We ran optB88-vdW on monoclinic Nb2 Se10 Sn3 in C2/m, no. 12 and found that its density of states within about 0.4 eV of the Fermi level is 0.251 states/eV per atom. When monoclinic Al1 P1 Rb1 in C2/m, no. 12 is calculated with WC, the formation energy is -0.5 eV per atom. When Au2CoSn in F-43m is calculated with HISS, the magnetic moment is 0.5 μB per atom. When chalcopyrite MgSiAs2 in I-42d, no. 122 is calculated with GW (G₀W₀@r2SCAN), the calculated smallest direct gap is 1.885 eV and the median energy of the optical transitions is 4.930 eV. Experiment gives it a band gap of 1.83 eV. When monoclinic Co1 Ge2 Ni7 Si2 in Pm, no. 6 is calculated with r2SCAN, the density of states within about 0.4 eV of the Fermi level is 0.438 states/eV per atom. We ran r2SCAN on monoclinic In1 Ru1 S4 in P21/c, no. 14 and found that its formation energy is -0.4 eV per atom. We ran r2SCAN+rVV10 on BaPbAsCl in Pmm2 (on the lattice of BaPbPCl) and found that its density of states within about 0.2 eV of the Fermi level is 0.213 states/eV per atom. We ran PET-MAD-S 1.6 (machine-learned potential) on LiCN in Pnma (+2.4% shear strain between [001] and [010]) and found that its energy relative to the unstrained cell is 0.074 meV/atom and its shear stress is 0.038 GPa. We ran LDA on triclinic C32H34N2O2Te2 in P-1, no. 2 (remark: doubtful: it includes the strain energy of another functional's geometry) and found that its formation energy is -0.1 eV per atom. When hexagonal Ag1 Al1 O2 in P63/mmc, no. 194 (shear strain of +6.75% between the [0001] and [11-20] directions) is calculated with MACE-MPA-0 (machine-learned potential), the energy relative to the unstrained cell is 5.203 meV/atom and the shear stress is 2.133 GPa. We ran HSE06 on cubic In4 Ir1 in Im-3m, no. 229 (using the CoIn4 cell parameters) and found that its density of states within about 0.2 eV of the Fermi level is 0.646 states/eV per atom. We ran r2SCAN+D3(BJ) on trigonal Hf2 Pt3 S5 Se5 in P3m1, no. 156 and found that its density is 7.778 g/cm³, its mean distance to the nearest neighbour is 2.506 Å, its lattice constant a is 3.650 Å, its lattice constant c is 27.71 Å and its mean distance from the Hf site to its 6 nearest neighbours is 2.592 Å.